NaCuS (No. 194) | DFT (r2SCAN) | net magnetization: 0.0 μ_B/atom
CrTh<sub>2</sub>VS<sub>6</sub> (No. 11) | DFT (r2SCAN) | calculated E<sub>g</sub>: 0.6 eV
CsAuTe (Pmma) | HSE06 with spin-orbit coupling | minimum direct gap minus fundamental gap from HSE06 with spin-orbit coupling: 0.00 eV | HSE06 band gap reduction due to spin-orbit coupling: 0.13 eV
Tl2MnCl6 (I-4) | r2SCAN+U | net magnetization: 0.0 μ_B/atom
K<sub>2</sub>FeO(PO<sub>4</sub>) (No. 4) | r2SCAN+U | site magnetic moment (max.): 3.70 Bohr magnetons | saturation magnetization: 0.00 T | energy of the lowest non-ferromagnetic order relative to the ferromagnetic state: -204.3 meV per magnetic atom
KNiRuF<sub>6</sub> (No. 1) | a test of r2SCAN's magnetic order (no splitting calculated) | HSE06 mean altermagnetic band splitting: 0.000 eV
FeOF (P-6m2) | r2SCAN+U | cell volume per atom: 12 Å3/atom
Th<sub>5</sub>Sn<sub>4</sub> (No. 193) | DFT (r2SCAN) | cell volume per atom: 30 Å3/atom; vs measured: volume 28.83 Å³/atom (diffraction)
ZrAl<sub>3</sub>C<sub>3</sub> (No. 187) | DFT (r2SCAN) | site magnetic moment (max.): 0.21 Bohr magnetons | saturation magnetization: 0.09 T | modulus of the electron spin polarization P(E<sub>F</sub>): 18 % | energy of the lowest non-ferromagnetic order relative to the ferromagnetic state: 0.0 meV per magnetic atom
Bi<sub>4</sub>CuCoO<sub>8</sub> (No. 85) | r2SCAN+U | cell volume per atom: 15 Å3/atom
Ba<sub>2</sub>GeTe<sub>2</sub>Se<sub>2</sub> (No. 11) | hybrid DFT (HSE06) | calculated E<sub>g</sub>: 1.6 eV
Cs<sub>2</sub>MgSnPo<sub>4</sub> (No. 121) | r2SCAN+rVV10 | ΔE<sub>f</sub>: -0.8 eV/atom
Na<sub>2</sub>HfSe<sub>3</sub> (No. 12) | hybrid DFT (HSE06) | calculated E<sub>g</sub>: 2.4 eV
InSb (C2/m) | DFT (r2SCAN) | theoretical density: 7.01 g/cm³ | ΔE vs. competing phases: 213 meV per atom | cohesion energy: 2.51 eV/atom | DOS(E<sub>F</sub>): 0.36 per eV per atom; vs measured: InSb (cubic -43m, F-43m): density 5770 kg/m³; InSb (zincblende, F-43m): cohesive energy 538 kJ/mol (heat of atomization at 298 K, from thermochemical data)
LiMgH<sub>2</sub>(BH<sub>4</sub>) (No. 2) | DFT (r2SCAN) | cell volume per atom: 9 Å3/atom
CuPtO<sub>2</sub> (No. 53) | DFT (r2SCAN) | ΔE<sub>f</sub>: -0.7 eV/atom
SrSnN<sub>2</sub> (No. 122) | hybrid DFT (HSE06) | calculated smallest direct band-gap energy E<sub>g</sub>,dir: 2.19 eV
Ba<sub>2</sub>MnScO<sub>5</sub> (No. 26), transition: Néel | r2SCAN+U fit to orders, Monte Carlo | Néel temperature T<sub>N</sub> from a fit to the energies of magnetic orderings: 98 K
K<sub>2</sub>CuIO<sub>6</sub> (No. 225) | r2SCAN+rVV10 | site magnetic moment (max.): 0.86 Bohr magnetons | saturation magnetization: 0.19 T | modulus of the electron spin polarization P(E<sub>F</sub>): 100 % | energy of the lowest non-ferromagnetic order relative to the ferromagnetic state: 95 meV per magnetic atom
ZrTa<sub>2</sub>B<sub>2</sub>C (No. 65) | DFT (r2SCAN) | theoretical density: 11.24 g/cm³ | ΔE vs. competing phases: 67 meV per atom | cohesion energy: 7.79 eV/atom | DOS(E<sub>F</sub>): 0.19 per eV per atom
K3NaS2 (Ibam) | HSEsol | calculated smallest direct band-gap energy E<sub>g</sub>,dir: 3.30 eV | theoretical density: 1.88 g/cm³ | ΔE vs. competing phases: 36 meV per atom
AuTe₂I (Pmma) | DFT (r2SCAN) | net magnetization: 0.0 μ_B/atom
BeCl<sub>2</sub> (No. 217) | DFT (r2SCAN) | net magnetization: 0.0 μ_B/atom
La2Se3 (P-3m1) | DFT (r2SCAN) | cell volume per atom: 30 Å3/atom
BaMgSe<sub>2</sub> (No. 166) | r2SCAN+rVV10 | cell volume per atom: 27 Å3/atom
Ba<sub>2</sub>YbTaO<sub>6</sub> (No. 225) | hybrid DFT (HSE06) | calculated E<sub>g</sub>: 4.9 eV
ScTi₂CuB₄ (Pmm2) | DFT (r2SCAN) | ΔE<sub>f</sub>: -0.8 eV/atom
Bi<sub>2</sub>SnTe<sub>4</sub> (No. 166) | DFT (r2SCAN) | theoretical density: 7.09 g/cm³ | cohesion energy: 2.69 eV/atom; vs measured: density 7.49 g/cm³ (trigonal, calculated from lattice parameters)
ZnPS3 (P42) | DFT (r2SCAN) | ΔE<sub>f</sub>: -0.5 eV/atom
MoSI (F-43m) | r2SCAN+rVV10, averaged at 300 K | direction-averaged hole mass: 5.69 m₀
Ba2RuH6 (Fm-3m) | DFT (r2SCAN) | theoretical density: 4.89 g/cm³ | ΔE vs. competing phases: -191 meV per atom | cohesion energy: 3.38 eV/atom
Lu4C3 (Pm-3m) | DFT (r2SCAN) | bulk modulus B: 125 GPa